Simulation summary

| formula | space group | experiment | theory | bulk modulus B0 [GPa] |
|---|---|---|---|---|
| orthorhombic chromium(III) oxide chloride | Pmmn | bulk modulus 29 GPa (orthorhombic FeOCl-type layered ambient phase, single crystal, single-crystal x-ray diffraction in diamond anvil cell) | HSEsol, Reuss's bound, as under hydrostatic pressure | 5 |
| wolframite indium orthotantalate | - | bulk modulus 179 GPa (powder, X-ray diffraction under pressure) | r2SCAN+rVV10 | 193 |
| B2 thallium monochloride | - | bulk modulus 24 GPa (adiabatic) | optB88-vdW | 28 |
| orthorhombic barium manganese tetrafluoride | Cmc21 | - | r2SCAN+D3, Reuss's bound, as under hydrostatic pressure | 54 |
| alpha-titanium carbosilicide | - | bulk modulus 187 GPa (polycrystal) | AM05 | 199 |
| L12 Zr3Al | - | - | r2SCAN+D4 | 103 |
| B2 YMg | - | bulk modulus 42 GPa (Voigt average from measured stiffnesses) | HSE06 | 44 |
| smithsonite (zinc(II) carbonate) | - | bulk modulus 124 GPa (compression equation of state) | r2SCAN+D4, Reuss's bound, as under hydrostatic pressure | 134 |
| LiSrAlF6 | P-31c | - | vdW-DF2 | 60 |
| rock-salt lead monoselenide | Fm-3m | bulk modulus 54.1 GPa | revPBE+D3 | 52 |
| antifluorite sodium monosulfide | Fm-3m | bulk modulus 49.4 GPa (antifluorite, isothermal, literature value used as model input) | HSE06+D3 | 36 |
| ferrous aluminate spinel | - | bulk modulus 193.9 GPa (normal spinel, literature compression study) | rev-vdW-DF2 | 192 |
| MgCr2O4 | Cmcm | bulk modulus 185.4 GPa (with its pressure derivative fixed at 4, by x-ray diffraction under pressure) | r2SCAN+D3 | 210 |
| face-centered cubic iridium | - | bulk modulus 360 GPa (fcc) | vdW-DF-cx | 383 |
| gray arsenic | R-3m | bulk modulus 59 GPa | r2SCAN+D4, Reuss's bound, as under hydrostatic pressure | 22 |
| magnesium aluminium oxide spinel | - | bulk modulus 191 GPa (normal spinel, powder) | r2SCAN | 201 |
| cubic thorium(IV) oxide | Fm-3m | bulk modulus 193 GPa (fluorite, single crystal, from stiffness constants) | r2SCANh | 205 |
| corundum-type divanadium trioxide | - | bulk modulus 175 GPa (powder, X-ray diffraction under hydrostatic compression) | r2SCAN | 198 |
| zinc-blende AlP | F-43m | bulk modulus 95 GPa | HSE06+D3 | 97 |
| marcasite-type iron diselenide | Pnnm | bulk modulus 114.1 GPa (marcasite type (ferroselite), single crystal, 298 K, third-order Birch-Murnaghan fit, pressure derivative fixed at 4.6, X-ray diffraction under pressure) | BLYP | 97 |
| orthorhombic ZnSb | Pbca | bulk modulus 54.75 GPa (single crystal, 300 K, Hill average of ultrasonic elastic constants) | vdW-DF-cx | 55 |
| skutterudite rhodium triarsenide | - | bulk modulus 130 GPa (skutterudite) | AM05 | 131 |
| α-dysprosium | - | bulk modulus 40.5 GPa (CRC handbook value) | r2SCAN | 42 |
| layered lithium cobalt dioxide | R-3m | bulk modulus 149.2 GPa | PBE0, Reuss's bound, as under hydrostatic pressure | 161 |
| argutite (germanium(IV) oxide) | - | bulk modulus 265 GPa (rutile, single crystal, isothermal, K' assumed 4, diamond anvil cell XRD) | PET-OMAD, Reuss's bound at 300 K, on a structure that the potential relaxed and DFT didn't | 209 |
| orthorhombic lanthanum gallium oxide | - | bulk modulus 172 GPa (isothermal equation of state from diffraction to 2.2 GPa) | vdW-DF-cx, under hydrostatic pressure | 170 |
| LiGaO2 | Pna21 | - | revPBE | 79 |
| L12 scandium trialuminide | - | bulk modulus 91.5 GPa (L12 ordered cubic, 298 K) | optB86b-vdW | 89 |
| zinc-blende gallium monophosphide | F-43m | bulk modulus 89.3 GPa | vdW-DF-cx | 82 |
| ZrB12 | Fm-3m | bulk modulus 234 GPa (from elastic constants measured at low temperature) | HSEsol | 250 |
| inverse spinel magnesium thioindate | Imma | - | PBEsol, Reuss's bound at 300 K, on the crystal relaxed again in that | 70 |
| dimorphite (As4S3) | Pnma | bulk modulus 17 GPa (dimorphite, static compression) | r2SCAN0 | 5 |